{"compound": "trigonal C5 Ge1 Si4 Sn2", "space_group": "No. 156", "method": "DFT (PBE)", "remark": "doubtful: it includes the strain energy of another functional's geometry", "formation energy [eV per atom]": 0.18}
{"compound": "tetragonal Ba2 O6 Ti1 Zr1", "space_group": "No. 123", "system": "ε_biax = -1.5% in the (110) plane", "method": "SevenNet-0+D3(BJ) (machine-learned potential)", "energy relative to the unstrained cell [meV/atom]": 6.837, "mean in-plane stress, positive in tension [GPa]": -5.354}
{"compound": "monoclinic lithium aluminum oxide", "space_group": "No. 12", "system": "constrained to the LiCrO2 lattice", "method": "DFT (PBEsol)", "mean electron effective mass [electron masses]": 0.48}
{"compound": "trigonal Ga4 S1 Se3", "space_group": "No. 156", "method": "PBEsol+D3(BJ)", "hole mass (harmonic mean over directions) [m_e]": 0.291}
{"compound": "Cl1 Hf1 I1 P2 Zr1", "system": "2D sheet", "method": "HSE03", "ionization potential [eV]": 5.90}
{"compound": "C15 LuNi2", "system": "+1.6% uniaxial deformation along [001]", "method": "optB88-vdW", "density of states within about 0.2 eV of the Fermi level [states/eV per atom]": 0.643}
{"compound": "orthorhombic antimony(III) telluride", "space_group": "No. 62", "method": "BLYP+D3(BJ)", "remark": "doubtful: it includes the strain energy of another functional's geometry", "formation energy [eV per atom]": -0.07, "observed": "Sb2Te3 (R-3m): formation enthalpy -58.9 kJ/mol (at 298 K, by electromotive force measurements)"}
{"compound": "orthorhombic Sc1 Si4 Zr3", "space_group": "No. 44", "system": "ε_biax = +1% in the (001) plane", "method": "DFT (PBE)", "lattice constant a [Å]": 3.839, "lattice constant b [Å]": 7.576, "lattice constant c [Å]": 9.916, "density [g/cm³]": 4.962, "mean distance to the nearest neighbour [Å]": 2.610, "shortest distance from Sc to its first shell of neighbours [Å]": 2.737}
{"compound": "SiP2O7", "space_group": "P63/m", "method": "DFT-LDA", "formation energy [eV per atom]": -2.61}
{"compound": "orthorhombic La2 O5 Ti1", "space_group": "No. 62", "system": "ε_biax = -2% in the (010) plane", "method": "DFT (r2SCAN)", "calculated band gap [eV]": 3.92}
{"compound": "tetragonal Ag3 In2 Sn1", "space_group": "No. 123", "system": "+2.25% uniaxial deformation along [100]", "method": "MACE-MPA-0 (machine-learned potential)", "energy relative to the unstrained cell [meV/atom]": 0.683, "uniaxial stress, positive in tension [GPa]": 0.426}
{"compound": "rhombohedral yttrium chromite", "space_group": "No. 167", "system": "ε_biax = -1.5% in the (0001) plane", "method": "WC+U", "calculated band gap [eV]": 3.56}
{"compound": "corundum-type indium(III) oxide", "system": "+1.5% uniaxial deformation along [11-20]", "method": "DFT (PBEsol)", "calculated smallest direct gap [eV]": 1.089, "observed": "unstrained In2O3 (cubic bixbyite, Ia-3): band gap 2.9 eV"}
{"compound": "Hf1 S1 Te1", "system": "2D sheet", "method": "DFT-LDA", "density of states within about 0.2 eV of the Fermi level [states/eV per atom]": 0.218}
{"compound": "orthorhombic Hg1 Pb1 S1 Te1", "space_group": "No. 25", "method": "DFT (r2SCAN)", "lattice constant a [Å]": 4.487, "lattice constant b [Å]": 5.758, "lattice constant c [Å]": 4.710, "density [g/cm³]": 7.745, "mean distance to the nearest neighbour [Å]": 2.773}
{"compound": "monoclinic Ni1 Pd4 Pt3 Si8", "space_group": "No. 6", "system": "uniaxial ε_[100] = +3%, ε⊥ = 0", "method": "MACE-MPA-0 (machine-learned potential)", "energy relative to the unstrained cell [meV/atom]": 9.828, "uniaxial stress, positive in tension [GPa]": 6.836}
{"compound": "rhombohedral C3 Hf4 N1", "space_group": "No. 166", "system": "ε_biax = +2.4% in the (11-20) plane", "method": "DFT (PBEsol)", "volume [Å³ per atom]": 12.5}
{"compound": "orthorhombic Br2 Cl4 K2 Os1", "space_group": "No. 44", "method": "DFT (PBE)", "density of states within about 0.2 eV of the Fermi level [states/eV per atom]": 0.546, "spin polarisation near the Fermi level [%]": -99.59, "largest spin moment on one atom [μB]": 1.313}
{"compound": "tetragonal O4 Si1 Zr1", "space_group": "No. 119", "system": "ε_biax = -2.4% in the (001) plane", "method": "SevenNet-l3i5 (machine-learned potential)", "volume [Å³ per atom]": 11.6, "observed": "unstrained O4 Si1 Zr1 (I41/amd): volume 10.99 Å³/atom (diffraction)"}
{"compound": "tetragonal Al1 La2 O6 Ru1", "space_group": "No. 123", "method": "DFT (PBE)", "volume [Å³ per atom]": 11.8}
{"compound": "γ''-iron mononitride", "system": "ε_biax = +1% in the (001) plane", "method": "DFT (PBE)", "density [g/cm³]": 6.079, "mean distance to the nearest neighbour [Å]": 1.837, "shortest distance from Fe to its first shell of neighbours [Å]": 1.837, "longest distance from Fe to its first shell of neighbours [Å]": 1.837, "strain normal to the (001) plane [%]": -1.386}
{"compound": "tetragonal tungsten digermanide", "space_group": "No. 139", "system": "+0.75% uniaxial deformation along [001]", "method": "MACE-MPA-0 (machine-learned potential)", "energy relative to the unstrained cell [meV/atom]": 0.796, "uniaxial stress, positive in tension [GPa]": 2.170}
{"compound": "tetragonal Co6 Mn1 Pt1", "space_group": "No. 123", "system": "+1% uniaxial deformation along [110]", "method": "DFT (PBEsol)", "remark": "doubtful", "lattice constant a [Å]": 3.547, "lattice constant c [Å]": 7.018, "density [g/cm³]": 11.35, "mean distance to the nearest neighbour [Å]": 2.457, "shortest distance from Mn to its first shell of neighbours [Å]": 2.443, "longest distance from Mn to its first shell of neighbours [Å]": 2.520}
{"compound": "rhombohedral rubidium hexafluorobismuthate", "space_group": "No. 148", "method": "DFT (PBEsol)", "formation energy [eV per atom]": -2.22}